| crystal | symmetry | system | method | remark | result | experiment |
|---|---|---|---|---|---|---|
| SnPbSeTe | P4/mmm, No. 123 | +1.5% [001] uniaxial strain | DFT-PBEsol | - | ⟨ε_⊥⟩ -0.075 % | - |
| Ga6PAs4Sb | R3, No. 146 | - | PET-OMAD-S (machine-learned potential) | - | formation energy from the elements -0.28 eV atom⁻¹ | - |
| Na2Bi2S3Te | Cm, No. 8 | +1.6% [100] uniaxial strain | PBE0@PBE | - | calculated lowest direct bandgap 2.566 eV | - |
| titanium diselenide | - | 2D slab, biaxially strained in plane by +1% | DFT-PBE | - | D(E) averaged from about 0.2 eV below to about 0.2 eV above E_F 0.249 states/eV per atom; strain energy per atom 0.775 meV/atom; mean normal membrane stress (tension positive) 0.729 N/m | - |
| GaTa | P6_3/mmc, No. 194 | - | DFT-PBEsol | - | D_calc 9.679 g/cm³; average nearest-neighbor distance 2.548 Å; cell parameter a 4.415 Å; unit-cell parameter c 5.095 Å; average distance from the Ta site to its 4 nearest neighbors 2.548 Å | - |
| TaNb3C2N2 | C2/m | - | DFT-PBE | - | formation energy from the elements -0.85 eV atom⁻¹ | - |
| Mg2InVO6 | Cc, No. 9 | - | DFT (r2SCAN) | - | atomic volume 11.9 Å3/atom | - |
| cristobalite-type aluminum phosphate | I-4, No. 82 | - | PET-MAD-S 1.6 (machine-learned potential) | - | atomic volume 15.5 Å3/atom | AlPO4 (P3121): volume 12.86 Å³/atom (diffraction) |
| cadmium telluride | P6_3/mmc, No. 194 | - | DFT-PBE | - | atomic volume 35.1 Å3/atom | CdTe (F-43m): volume 34.01 Å³/atom (diffraction) |
| Nb3Mo5 | C2/m, No. 12 | - | DFT-PBEsol | - | atomic volume 16.0 Å3/atom | - |
| CdPb4S5 | P-6m2 | - | DFT-PBEsol | - | D_calc 6.112 g/cm³; average nearest-neighbor distance 2.775 Å; cell parameter a 4.886 Å; unit-cell parameter c 28.95 Å; average distance from the Pb site to its 4 nearest neighbors 2.835 Å | - |
| PtIrGeSi | P4mm | - | DFT (r2SCAN) | - | D(E) averaged from about 0.2 eV below to about 0.2 eV above E_F 0.346 states/eV per atom; mean Fermi velocity ⟨v_F⟩ 5.680 10⁵ m/s | - |
| Zn7Se2Te5 | R3m, No. 160 | (0001)-plane biaxial strain: -2.4% | PET-OMat-S (machine-learned potential) | - | atomic volume 26.9 Å3/atom | - |
| Ti5Nb | Pmm2, No. 25 | - | PET-OMAD-S (machine-learned potential) | - | frequency of the lowest Γ-point optical mode (negative values denote imaginary frequencies) -91.19 cm⁻¹ | - |
| wurtzite cadmium sulfide | - | (0001)-plane biaxial strain: -2.4% | DFT-PBE | - | calculated E_g 1.06 eV | unstrained CdS (hexagonal, P63mc): band gap 2.42 eV |
| diamond cubic Si | Fd-3m | - | DFT-PBE | - | atomic volume 20.4 Å3/atom | volume 20.02 Å³/atom (300 K, diffraction) |
| calcite-type InBO3 | R-3c | - | DFT-PBE | - | atomic volume 10.9 Å3/atom | volume 10.36 Å³/atom (296 K, diffraction) |
| NbNi9Ga2 | P4/mmm, No. 123 | - | LAK | - | calculated E_g 0.00 eV | - |
| NiW2 | Fm-3m, No. 225 | - | AM05 | - | formation energy from the elements 0.87 eV atom⁻¹ | - |
| HfTiO4 | P-4m2 | at 6 GPa | hybrid DFT (HSE06) | - | calculated E_g 3.99 eV | HfTiO4 (orthorhombic, Pbcn): optical gap 3.42 eV (nanostructure, nanocrystalline sputtered film, allowed indirect transition, optical transmission) |
| SnSiO4 | Pmma, No. 51 | under 1.5 GPa | DFT (r2SCAN) | doubtful | hole effective mass (harmonic mean over directions) 1.616 m_e | - |
| vacancy-ordered double perovskite cesium hexachlorostannate | - | - | optB88-vdW | doubtful | hole effective mass (harmonic mean over directions) 1.618 m_e | - |
| Ba2TiSnO6 | Fm-3m, No. 225 | (001)-plane biaxial strain: -1.2% | DFT-PBEsol | - | total (electronic + ionic) dielectric constant 29.7 | - |
| fergusonite yttrium niobate | - | - | DFT-PBEsol | doubtful | electron effective mass m* 1.33 m_e | - |
| Mo3ReS7Te | Cm, No. 8 | (100)-plane biaxial strain: +0.75% | PBE+D3(BJ) | - | maximum distance from Mo to its first-shell neighbors 2.433 Å; out-of-plane strain ε_⊥ for the (100) orientation -0.385 % | - |
| WReS2Se2 | P3m1, No. 156 | - | SCAN | - | calculated E_g 0.00 eV | - |
| SrCaSn2O6 | I-42m, No. 121 | - | r2SCANh | - | calculated lowest direct bandgap 4.038 eV | - |
| HfTaSi2 | Pmmm | - | PET-MAD-S 1.6 (machine-learned potential) | - | frequency of the lowest Γ-point optical mode (negative values denote imaginary frequencies) -123.8 cm⁻¹ | - |
| Zn3S2Se | P3m1, No. 156 | - | DFT-PBEsol | - | calculated lowest direct bandgap 1.498 eV | - |
| InGaN2 | P-4m2, No. 115 | (001)-plane biaxial strain: -2% | DFT-PBE | - | frequency of the lowest Γ-point optical mode (negative values denote imaginary frequencies) 139.8 cm⁻¹ | - |
| BiSbTe3 | P2/m, No. 10 | +3% [010] uniaxial strain | HSEsol | - | calculated lowest direct bandgap 0.303 eV | - |
| rock-salt VN | Fm-3m | - | DFT-PBEsol | - | D(E) averaged from about 0.2 eV below to about 0.2 eV above E_F 0.824 states/eV per atom; shear modulus (VRH average) 172.8 GPa; E_Hill 444.1 GPa; elastic stiffness constant C12 170.5 GPa; elastic stiffness constant C44 130.2 GPa; Poisson's ratio (Voigt–Reuss–Hill average) 0.285 | shear modulus 142 GPa (NaCl type), Young's modulus 380 GPa (cubic, 298 K); VN (Fm-3m): C12 135 GPa (film, line-focus acoustic microscopy), Poisson's ratio 0.256 (film, VRH average of measured elastic constants); VN (cubic, Fm-3m): C44 138 GPa (epitaxial single-crystal film on MgO(001), 1.2 um thick, SAW velocity directional variation) |